Within r2SCAN+rVV10, CsNO₂Sc₂ (P-3m1) is found to have a V/N of 14 A^3/atom.
F₄O₂Rb₂Te (I4/mmm) was studied in r2SCAN+rVV10, where its V/N equals 18 A^3/atom.
MgAgAs-type HoPdSb was studied in r²SCAN, where its V/N equals 23 A^3/atom.
Within r²SCAN, BHf₃Si₃Ta₂ (P6₃/mcm) is found to have a V/N of 16 A^3/atom.
CoMn₂O₈V₃ (R-3m) was studied in r²SCAN, where its V/N equals 11 A^3/atom.
lanthanum zirconium oxide pyrochlore was studied in HSE06, where its V/N equals 14 A^3/atom. In experiments on it, the volume is 14.26 Å³/atom (diffraction).
OsIrAl3 (I4mm) was studied in r²SCAN, where its V/N equals 14 A^3/atom.
BiPbTe₄ (P-3m1) was studied in r2SCAN+rVV10, where its V/N equals 34 A^3/atom.